First-principles data

With PW91, we obtain for Ni$_2$CoPtSi$_8$ (space group No. 160) (at 6 GPa) a volume of 13.5 Å^3/atom. Calculations on Sn$_2$S$_2$SeTe (space group No. 156) with rVV10 yield a volume of 27.2 Å^3/atom. Calculations on Mn4AuZn3 (space group P4/mmm) (+1% uniaxial strain along [100]) with DFT (PBE) yield a volume of 14.5 Å^3/atom. With PET-MAD-S 1.6 (machine-learned potential), we obtain for ZrTiN$_2$ (space group No. 123) (at 8 GPa) a volume of 10.7 Å^3/atom. Calculations on NbAlMg$_2$O$_6$ (space group No. 146) (R3 order with 54% unlike pairs) with PET-OMat-S (machine-learned potential) yield a volume of 10.6 Å^3/atom. Calculations on AlN (space group No. 216) with DFT (PBEsol) yield a volume of 10.5 Å^3/atom. Measurements on AlN (P63mc) find a volume of 10.43 Å³/atom (diffraction). With r2SCAN meta-GGA, we obtain for Cu$_2$Rb$_2$SeTe (space group No. 99) a volume of 27.2 Å^3/atom. Calculations on WMoCo6 (space group P-6m2) (-1.5% uniaxial strain along [11-20]) with SevenNet-0 (machine-learned potential) yield a volume of 11.5 Å^3/atom. Calculations on AlMn$_2$As (space group No. 4) with PET-OMat-S (machine-learned potential) yield a volume of 13.4 Å^3/atom. With DFT (PBEsol), we obtain for Sc$_2$O$_3$ (space group No. 160) (at 4 GPa) a volume of 11.8 Å^3/atom. Experiment gives Sc2O3 (Ia-3) at ambient pressure a volume of 11.89 Å³/atom (296 K, diffraction). Calculations on Al$_3$Ir (space group No. 12) with CHGNet 0.3.0 (machine-learned potential) yield a volume of 14.9 Å^3/atom. With DFT-LDA, we obtain for LiCl (space group No. 139) a volume of 18.6 Å^3/atom. When LiCl (Fm-3m) is measured, the volume is 17.00 Å³/atom (diffraction). Calculations on ReB2-type RuB$_2$ with r2SCAN meta-GGA yield a volume of 8.9 Å^3/atom. Experiment gives RuB2 (Pmmn) a volume of 8.97 Å³/atom (diffraction). With MACE-MPA-0 (machine-learned potential), we obtain for Al$_2$GaBAs$_4$ (space group No. 25) a volume of 21.1 Å^3/atom. With PET-OMAD-S (machine-learned potential), we obtain for NbTaO$_5$ (space group No. 26) (-0.75% biaxial strain in the (001) plane) a volume of 17.2 Å^3/atom. Calculations on Sn$_2$ZnMg$_2$ (space group No. 13) with DFT (PBEsol) yield a volume of 23.3 Å^3/atom. Calculations on Pt$_2$CsTe$_3$ (space group No. 166) with DFT (PBEsol) yield a volume of 32.4 Å^3/atom. With optB88-vdW, we obtain for Sn4SSe3 (space group Pm) (at 6 GPa) a volume of 25.0 Å^3/atom. Calculations on MnMg$_4$O$_5$ (space group No. 139) (+1% biaxial strain in the (001) plane) with MACE-MPA-0 (machine-learned potential) yield a volume of 10.2 Å^3/atom. Calculations on cadmoselite (CdSe) with PBE+D3 yield a volume of 28.8 Å^3/atom. Experiment gives CdSe (P63mc) a volume of 28.05 Å³/atom (diffraction). Calculations on VNb$_2$ScB$_4$ (space group No. 1) with r2SCAN+rVV10 yield a volume of 11.1 Å^3/atom. With r2SCAN meta-GGA, we obtain for WTiO$_5$ (space group No. 31) (-1.2% biaxial strain in the (001) plane) a volume of 13.0 Å^3/atom. With r2SCAN meta-GGA, we obtain for Ba$_2$OCl$_2$ (space group No. 65) a volume of 28.0 Å^3/atom. Calculations on marcasite-type RuAs$_2$ (space group No. 58) (at 4 GPa) with r2SCAN meta-GGA yield a volume of 16.5 Å^3/atom. As measured, RuAs2 (Pnnm) at ambient pressure has a volume of 16.61 Å³/atom (diffraction). Calculations on Rb$_6$OBr$_4$ (space group No. 167) with r2SCAN meta-GGA yield a volume of 37.3 Å^3/atom. Experiment gives it a volume of 36.95 Å³/atom (diffraction). With MACE-MPA-0+D3(BJ) (machine-learned potential), we obtain for Mo$_2$K$_3$Cl$_9$ (space group No. 194) (+1.2% biaxial strain in the (0001) plane) a volume of 26.4 Å^3/atom. In experiments on unstrained Mo2K3Cl9 (P63/m), the volume is 25.91 Å³/atom (diffraction). With DFT-LDA, we obtain for SiSn (space group No. 51) (-2% uniaxial strain along [010]) a volume of 25.9 Å^3/atom. Calculations on Co$_3$Fe (space group No. 65) (+1.5% uniaxial strain along [001]) with DFT (PBEsol) yield a volume of 10.8 Å^3/atom. With RPBE, we obtain for ZrB$_{12}$ (space group No. 225) a volume of 7.8 Å^3/atom. Measurements on it find a volume of 7.81 Å³/atom (140 K, diffraction). With PET-OMat-S (machine-learned potential), we obtain for SnC (space group No. 166) a volume of 17.0 Å^3/atom. With DFT (PBE), we obtain for BaLa3Sb3S (space group P-6m2) (at 1.5 GPa) a volume of 38.7 Å^3/atom. Calculations on Al$_2$GaScN$_4$ (space group No. 99) (-3% uniaxial strain along [100]) with DFT (PBEsol) yield a volume of 9.3 Å^3/atom.